Simulation summary

formula & symmetry & theory & volume [Å³/atom] & lab value \\
\hline
Cd4As2Br3 & Pa-3 & r2SCAN & 28.8 & volume = 27.95 Å³/atom (150 K, diffraction) \\
LaCoGe3 & I4mm & MS2 & 18.1 & volume = 18.67 Å³/atom (diffraction) \\
AuSe & C2/m & LDA & 21.0 & volume = 23.02 Å³/atom (diffraction) \\
InBr3 & C2/m & r2SCAN+D4 & 31.7 & volume = 30.33 Å³/atom (diffraction) \\
NaCl-type CeS & - & revPBE+D3 & 21.8 & volume = 24.11 Å³/atom (diffraction) \\
alpha-NbO2 & I4_1/a & HSEsol & 11.4 & volume = 11.72 Å³/atom (diffraction) \\
CaCl2-type CaBr2 & - & revPBE & 36.3 & volume = 32.74 Å³/atom (diffraction) \\
ThSi2-type BaGe2 & - & SCAN & 28.1 & volume = 27.76 Å³/atom (diffraction) \\